{"compound": "Nb2MoCN2", "space_group": "P-6m2", "method": "GGA-PBE", "atomic volume [A^3/atom]": 10.8}
{"compound": "Li4Ge4Ta3NbO20", "space_group": "Pm", "method": "SevenNet-l3i5 (machine-learned potential)", "atomic volume [A^3/atom]": 12.7}
{"compound": "SrMg", "space_group": "Cmmm", "method": "r²SCAN", "atomic volume [A^3/atom]": 36.9}
{"compound": "normal spinel Mg2SnO4", "method": "GGA-PBE", "atomic volume [A^3/atom]": 11.6}
{"compound": "LaIn6", "space_group": "P4/nbm", "method": "GGA-PBEsol", "atomic volume [A^3/atom]": 26.4}
{"compound": "La2CuSi", "space_group": "P4/mmm", "method": "GGA-PBE", "atomic volume [A^3/atom]": 24.9}
{"compound": "Cu", "space_group": "Fm-3m", "method": "LDA", "atomic volume [A^3/atom]": 10.9, "experimental value": "volume = 11.83 Å³/atom (diffraction)"}
{"compound": "Ca2AsP5", "space_group": "Cm", "method": "PET-OMAD-S (machine-learned potential)", "atomic volume [A^3/atom]": 19.8}
{"compound": "Sn3GeO8", "space_group": "C222", "method": "GGA-PBEsol", "atomic volume [A^3/atom]": 12.9}
{"compound": "InGaAl2Sb4", "space_group": "Cm", "method": "GGA-PBE", "atomic volume [A^3/atom]": 31.6}
{"compound": "Al2SbAs", "space_group": "Pmn21", "method": "GGA-PBEsol", "atomic volume [A^3/atom]": 25.9}
{"compound": "BaCaHf2O6", "space_group": "I-42m", "method": "MACE-MPA-0 (machine-learned potential)", "atomic volume [A^3/atom]": 14.0}
{"compound": "cubic perovskite SrSnO3", "method": "SevenNet-0 (machine-learned potential)", "atomic volume [A^3/atom]": 13.9, "experimental value": "SrSnO3 (Pnma): volume = 13.07 Å³/atom (diffraction)"}
{"compound": "3R-AgInO2", "method": "GGA-PBEsol", "atomic volume [A^3/atom]": 14.6, "experimental value": "volume = 14.63 Å³/atom (diffraction)"}
{"compound": "TiTaSi4", "space_group": "C2/m", "method": "PET-MAD-S 1.6 (machine-learned potential)", "atomic volume [A^3/atom]": 14.3}
{"compound": "B2NSb", "space_group": "P3m1", "method": "r²SCAN+SOC", "atomic volume [A^3/atom]": 12.1}
{"compound": "zinc-blende InSb", "space_group": "F-43m", "method": "WC", "atomic volume [A^3/atom]": 35.2, "experimental value": "volume = 33.85 Å³/atom (diffraction)"}
{"compound": "Si6Ge2CSn3", "space_group": "Cm", "method": "SevenNet-0 (machine-learned potential)", "remark": "doubtful: it relaxed to a cell whose proportions differ from the given one's by over 8%", "atomic volume [A^3/atom]": 22.0}
{"compound": "NiS", "space_group": "Fm-3m", "method": "PET-OMat-S (machine-learned potential)", "atomic volume [A^3/atom]": 13.2, "experimental value": "NiS (R3m): volume = 13.96 Å³/atom (diffraction)"}
{"compound": "hexagonal LiO", "space_group": "P63/mmc", "method": "PBE+D3(BJ)", "atomic volume [A^3/atom]": 8.1, "experimental value": "volume = 8.37 Å³/atom (diffraction)"}
{"compound": "W2Mo3", "space_group": "C2/m", "method": "MACE-MPA-0 (machine-learned potential)", "atomic volume [A^3/atom]": 15.8}
{"compound": "Zr2Ni", "space_group": "I4/mcm", "method": "GGA-PBEsol", "atomic volume [A^3/atom]": 17.7, "experimental value": "volume = 18.47 Å³/atom (diffraction)"}
{"compound": "Ga2Al3B3N8", "space_group": "Pm", "method": "GGA-PBEsol", "atomic volume [A^3/atom]": 8.8}
{"compound": "rock-salt BaO", "space_group": "Fm-3m", "method": "SevenNet-l3i5 (machine-learned potential)", "atomic volume [A^3/atom]": 22.1}